DFT results

Formula & Space group & System & Theory & Remark & Formation energy [eV per atom] & expt. \\
\hline
SnCaHf2O6 & Amm2 & - & SevenNet-l3i5 (machine-learned potential) & - & -2.9 & - \\
Sn2 W1 & P6222, #180 & - & PET-OMAD-S (machine-learned potential) & - & 0.4 & - \\
S1 Ta1 Te1 & R3m, #160 & - & PBE+D3(BJ) & - & -0.7 & - \\
Ba1 Hf2 O6 Pb1 & Pmm2, #25 & - & PBE & doubtful: it includes the strain energy of another functional's geometry & -2.9 & - \\
As4 Hf3 & I-43d, #220 & - & PET-OMat-S (machine-learned potential) & - & -0.8 & - \\
Cu3 In1 Pd1 V3 & P4mm, #99 & - & PET-MAD-S 1.6 (machine-learned potential) & - & 0.0 & - \\
Ag3 Cu1 Sn4 & P-3m1, #164 & - & PBE & - & 0.0 & - \\
Cu6 Ga1 Ni3 Pd4 & R3, #146 & - & PBE & - & -0.1 & - \\
In1 Sb1 Se2 Te1 & R3m, #160 & - & PBE+D3(BJ) & - & -0.3 & - \\
ScSbSeTe2 & R3m & - & vdW-DF-C09 & - & -0.8 & - \\
Fe2 Ni1 Pt1 & P4/mmm, #123 & - & LDA & doubtful: it includes the strain energy of another functional's geometry & -0.1 & - \\
Hf2 S7 Se1 Zr2 & Cm, #8 & - & PBEsol & - & -1.6 & - \\
TaMo & Pm-3m & - & PET-MAD-S 1.6 (machine-learned potential) & - & -0.2 & - \\
As1 Ga2 Sb1 Se3 Te3 & - & sheet & r²SCAN & doubtful: it includes the strain energy of another functional's geometry & -0.2 & - \\
Ge1 Si1 Ta1 Ti1 & Pmm2, #25 & - & r²SCAN & - & -0.3 & - \\
Ge1 O4 Sn1 & I-4, #82 & - & PBE & - & -1.5 & - \\
MoFeIn & I4mm & - & RPBE & - & 0.2 & - \\
Mo1 S1 Se1 & P63mc, #186 & - & PET-MAD-S 1.6 (machine-learned potential) & doubtful: it includes the strain energy of another functional's geometry & -0.9 & - \\
Ni1 Ru1 Si4 & P4/mmm, #123 & - & PBE & doubtful: it includes the strain energy of another functional's geometry & -0.3 & - \\
Cu1 Li1 Na2 Se2 & P-6m2, #187 & - & PBE+SOC & doubtful: it includes the strain energy of another functional's geometry & -0.9 & - \\
Ge1 Ni4 Si3 & R3, #146 & - & LDA & doubtful: it includes the strain energy of another functional's geometry & -0.4 & - \\
A15 Ta3Si & Pm-3n, #223 & - & PBEsol & - & -0.3 & Ta3Si (P42/n): formation enthalpy = -0.4 eV/atom (298 K) \\
YTaO4 & Pbcn & - & MACE-MPA-0 (machine-learned potential) & - & -3.3 & YTaO4 (M' monoclinic, P2/c): formation enthalpy = -2067 kJ/mol (powder, 298 K, oxide melt solution calorimetry with literature oxide enthalpies) \\
Bi1 Ga1 O3 & P63/mmc, #194 & - & PBE & - & -1.4 & - \\